greenockite (CdS), (11$\bar{2}$0) surface, 10.3 Å thin film by HSE06@PBE -> calculated minimum direct band gap 2.671 eV; vs experimental value: bulk CdS (wurtzite, P63mc): band gap = 2.45 eV (direct)
Mg4SiGe in P4/mmm, (101) surface, 3.6 Å film by HSE03 -> calculated minimum direct band gap 1.116 eV
(11$\bar{2}$0)-oriented InBNP surface in R3m, 10.2 Å thin film by PBEsol -> calculated minimum direct band gap 0.249 eV
2H-WTe$_2$, 2D form, N = 2 layers by GLLB-SC -> calculated minimum direct band gap 1.466 eV
(10$\bar{1}$0)-oriented Cs$_5$RbCl$_6$ surface in P$\bar{3}$m1, 8.4 Å thin film by HSE06@PBE -> calculated minimum direct band gap 4.729 eV
(110)-oriented InP surface, 10.4 Å thin film by HSEsol -> calculated minimum direct band gap 1.846 eV; vs experimental value: bulk InP (zinc blende, F-43m): band gap = 1.34 eV (300 K)
(110)-oriented K$_6$Cl$_5$Br surface in P2/m, 3.9 Å thin film by HSE06 -> calculated minimum direct band gap 4.877 eV
wurtzite MgO in P63mc, (10-10) surface, 8.6 Å film by TPSS -> calculated minimum direct band gap 3.127 eV; vs experimental value: bulk MgO (magnesia, Fm-3m): band gap = 7.8 eV
Mo$_2$SeS$_3$ in Cm by HSE06@PBE -> calculated minimum direct band gap 1.911 eV
α-PbF$_2$ in Pnma by PBE -> calculated minimum direct band gap 4.590 eV; vs experimental value: PbF2 (CaF2 type, Fm-3m): band gap = 5.0 eV (approximate)
(11$\bar{2}$0)-oriented SnGe$_2$SSe$_2$ surface in P3m1, 5.9 Å thin film by r2SCAN+rVV10 -> calculated minimum direct band gap 0.740 eV
(010)-oriented Al$_4$PAs$_3$ surface in Cm, 10.0 Å thin film by HSE06@PBE -> calculated minimum direct band gap 1.828 eV
(110)-oriented chalcopyrite AgGaSe$_2$ surface in I$\bar{4}$2d, 4.3 Å thin film by AM05 -> calculated minimum direct band gap 2.427 eV; vs experimental value: bulk AgGaSe2 (I-42d): band gap = 1.8 eV (powder, optical band gap)
(0001)-oriented ilmenite-type MgGeO$_3$ surface, 13.8 Å thin film by LDA -> calculated minimum direct band gap 3.869 eV; vs experimental value: bulk MgGeO3 (Pbca): optical gap = 5.68 eV (polycrystal, 295 K, diffuse reflectance)
InGa3Se4 in P21/m, sheet, 1 layer by PBE+D3(BJ) -> calculated minimum direct band gap 1.927 eV
HfZrS$_4$ in C2/m, 2D form, N = 2 layers by LDA -> calculated minimum direct band gap 0.910 eV